{"formula": "ordered GaP₀.₆As₀.₄", "sg": "R3m, rhombohedral", "case": "-0.5% uniaxial strain along [0001]", "xc": "CHGNet 0.3.0 (machine-learned potential)", "strain-induced change in total energy [meV/atom]": 0.089, "longitudinal stress in uniaxial tension (+) or compression (−) [GPa]": -0.258}
{"formula": "tetragonal rutile SnO₂", "case": "-1.5% uniaxial strain along [100]", "xc": "rigid-ion Morse (force field)", "lowest zone-center optical phonon frequency (negative if imaginary) [cm-1]": 169.1}
{"formula": "LuOI", "sg": "P4/nmm, tetragonal", "xc": "PBE+D3(BJ)", "volume per atom [Å³ per atom]": 22.1, "measured": "volume = 22.80 Å³/atom (293 K, diffraction)"}
{"formula": "CaHgSnSe3", "sg": "P-6", "xc": "DFT (PBEsol)", "remark": "doubtful: it relaxed to a cell whose proportions differ from the given one's by over 8%", "volume per atom [Å³ per atom]": 27.4}
{"formula": "Sb₂SeTe₂", "case": "2D slab, +1.5% uniaxial strain along a shortest lattice vector, other dimensions held", "xc": "WC", "remark": "doubtful", "ionisation energy [eV]": 4.88}
{"formula": "Cu₂NBr", "sg": "C2, monoclinic", "xc": "DFT-LDA", "ρ [g cm⁻³]": 6.044, "mean nearest-neighbour distance [Å]": 2.039, "cell parameter a [Å]": 4.571, "lattice parameter b [Å]": 4.571, "cell length c [Å]": 5.812, "mean distance d_avg of the 4 nearest atoms from the Br site [Å]": 2.538}
{"formula": "ordered SnSiTe₂.₂₅S₀.₇₅", "sg": "P1, triclinic", "xc": "DFT-LDA", "theoretical smallest direct gap [eV]": 1.004}
{"formula": "Ga₂B₃P₅", "sg": "Imm2, orthorhombic", "xc": "PET-OMAD-S+D3(BJ) (machine-learned potential)", "volume per atom [Å³ per atom]": 14.1}
{"formula": "Sr2H3I", "sg": "P-3m1", "case": "+2% uniaxial strain along [1-100], other dimensions held", "xc": "DFT-LDA", "remark": "doubtful", "CBM effective mass [mₑ]": 0.71}
{"formula": "ordered In₀.₈₇₅Al₀.₁₂₅N", "sg": "Cm, monoclinic", "xc": "GFN1-xTB (tight binding)", "volume per atom [Å³ per atom]": 16.7}
{"formula": "ordered W₀.₂₅Mo₀.₇₅Se₁.₅Te₀.₅", "sg": "P3m1, trigonal", "xc": "rev-vdW-DF2", "formation energy [eV per atom]": -0.52}
{"formula": "Ca4P2O", "sg": "I4/mmm", "case": "+1.5% biaxial strain in the (110) plane", "xc": "DFT-LDA", "remark": "without LO-TO splitting", "highest optical phonon frequency at Γ [cm-1]": 478}
{"formula": "Mn₅Si₃", "sg": "P6₃/mcm, hexagonal", "case": "+2% uniaxial strain along [11-20]", "xc": "DFT-LDA", "volume per atom [Å³ per atom]": 10.6, "measured": "unstrained Mn5Si3 (P63/mcm): volume = 12.44 Å³/atom (diffraction)"}
{"formula": "B20 MnSi", "case": "-0.8% biaxial strain in the (001) plane", "xc": "MACE-MPA-0 (machine-learned potential)", "strain-induced change in total energy [meV/atom]": 1.823, "mean biaxial stress (tension positive) [GPa]": -3.123}
{"formula": "PdNi₆Al", "sg": "P4/mmm, tetragonal", "case": "+0.8% biaxial strain in the (001) plane", "xc": "DFT (PBEsol)", "cell parameter a [Å]": 3.590, "cell length c [Å]": 6.996, "ρ [g cm⁻³]": 8.940, "mean nearest-neighbour distance [Å]": 2.489, "shortest Pd nearest-neighbour distance [Å]": 2.539, "longest Pd bond length in the first coordination shell [Å]": 2.541}
{"formula": "Si₂C₃", "sg": "R3m, rhombohedral", "case": "at 9 GPa", "xc": "DFT (PBEsol)", "theoretical electronic band gap [eV]": 0.00}
{"formula": "Heusler Ru₂FeSn", "xc": "AM05", "volume per atom [Å³ per atom]": 14.6, "measured": "volume = 14.91 Å³/atom (diffraction)"}
{"formula": "Sr₃Ti₂ZrO₉", "sg": "P4/mmm, tetragonal", "case": "at 4 GPa", "xc": "rigid-ion Morse (force field)", "volume per atom [Å³ per atom]": 12.7}
{"formula": "RbFeTe₂", "sg": "C2/c, monoclinic", "case": "-1.5% biaxial strain in the (100) plane", "xc": "PET-OMat-S (machine-learned potential)", "volume per atom [Å³ per atom]": 35.5}
{"formula": "Mn2Te3", "sg": "R-3c", "case": "-0.8% biaxial strain in the (0001) plane", "xc": "MACE-MPA-0 (machine-learned potential)", "volume per atom [Å³ per atom]": 25.5}
{"formula": "CdCoO₃", "sg": "P4/mmm, tetragonal", "case": "at 8 GPa", "xc": "revTPSS", "theoretical electronic band gap [eV]": 0.00}
{"formula": "ScMn₂AlAs", "sg": "I4mm, tetragonal", "case": "spins alternating (110) planes", "xc": "DFT (PBEsol)", "volume per atom [Å³ per atom]": 15.3}
{"formula": "CdZnSe2", "sg": "P-4m2", "xc": "PET-OMAD-S (machine-learned potential)", "volume per atom [Å³ per atom]": 25.1}
{"formula": "LiNiP₂O₇", "sg": "C2, monoclinic", "case": "+0.8% biaxial strain in the (100) plane", "xc": "DFT (PBEsol)", "total magnetic moment per atom [μB/atom]": 0.09}